With r2SCAN meta-GGA, we obtain for hcp zinc (space group P6₃/mmc, hexagonal) (-2% [0001] uniaxial strain) a V/N of 14 Å³/atom. When unstrained Zn (P63/mmc) is measured, the volume is 15.21 Å³/atom (diffraction).